First-principles data

Formula & Space group & System & Theory & Remark & Computed direct gap E$_{g}$,dir [eV] & measured \\
\hline
CaSe$_{4}$Sr$_{3}$ & Cmmm & -2.4% biaxial strain parallel to (001), zero out-of-plane strain & DFT (PBEsol) & - & 1.941 & - \\
La$_{2}$O$_{5}$Ti & Pnma & - & r2SCAN0 & - & 6.371 & - \\
CdGe$_{2}$S$_{5}$Si & Cm & same cell size and shape as PbGe$_{2}$SiS$_{5}$ & HSE06@PBE & - & 1.572 & - \\
CaCl2-type CaBr2 & Pnnm & +1% uniaxial strain along [010], other dimensions held & HSE06@PBE & - & 5.933 & - \\
HgZn2SeTe2 & P3m1 & - & rSCAN & - & 0.453 & - \\
zinc-blende ZnS & F-43m & - & PBEsol0 & - & 3.828 & band gap = 3.7 eV (zincblende, 300 K) \\
CGe$_{2}$O$_{6}$ & C222 & same cell size and shape as Si$_{2}$CO$_{6}$ & HSE06@PBE & - & 5.750 & - \\
alpha-PbO2-type O$_{2}$Ti & - & -1.5% strain along the [001] axis, no transverse cell relaxation & WC & - & 2.782 & unstrained O2Ti (anatase, I41/amd): smallest direct gap = 3.5 eV \\
SeSn & - & two-dimensional crystal & HSE06@PBE & - & 1.115 & - \\
AgH$_{2}$LiO$_{2}$ & Pma2 & at a pressure of 6 GPa & DFT (PBEsol) & doubtful & 1.119 & - \\
MgO$_{4}$Zn$_{3}$ & Pmm2 & under biaxial strain of -2% in the (001) plane & DFT (LDA) & - & 1.154 & MgO4Zn3 (alloy, P63mc): band gap = 3.83 eV (film, optical absorption) \\
GaN$_{6}$Sc$_{2}$Y$_{3}$ & P4mm & - & SCAN & - & 0.643 & - \\
N$_{2}$SiZn & P3m1 & - & HSEsol & - & 2.011 & - \\
Zr3Ge3N8 & R3 & +1% biaxial strain in the (0001) plane & DFT (r2SCAN) & - & 2.619 & - \\
ClLi$_{4}$N & R$\bar{3}$m & - & HSE06@PBE & - & 3.091 & - \\
diamond (C) & - & - & hybrid DFT (HSE06) & - & 6.980 & smallest direct gap = 7.3 eV (diamond, 298 K) \\
GeO$_{3}$Sr & R32 & at a pressure of 20 GPa & HSE06@PBE & - & 3.843 & GeO3Sr (cubic perovskite, Pm-3m) at ambient pressure: smallest direct gap = 3.5 eV \\
GeMgO$_{3}$ & R32 & - & HSE06@PBE & - & 4.951 & GeMgO3 (Pbca): optical gap = 5.68 eV (polycrystal, 295 K, diffuse reflectance) \\
O$_{5}$TiW & Pmn2$_{1}$ & - & DFT (PBEsol) & - & 1.325 & - \\
hexagonal GeSb$_{4}$Te$_{7}$ & - & - & HSE06@PBE & doubtful: the step to a band edge, which was taken from another method's bands, may not hold here & 0.252 & - \\
C$_{2}$Cs$_{2}$Pd & P$\bar{3}$m1 & at a pressure of 1 GPa & HSE06@PBE & - & 2.819 & - \\
BaO$_{6}$SrZr$_{2}$ & Cmcm & +1.6% biaxial strain parallel to (001), zero out-of-plane strain & DFT (PBEsol) & - & 3.308 & - \\
InSbSe$_{3}$ & R3m & +1.5% biaxial strain parallel to (0001), zero out-of-plane strain & HSEsol & - & 0.933 & unstrained InSbSe3 (Pnma): band gap = 0.92 eV (optical measurement) \\
BeMgSe$_{4}$ & P2$_{1}$/c & same cell size and shape as MgBeTe$_{4}$ & DFT (PBE) & - & 1.139 & - \\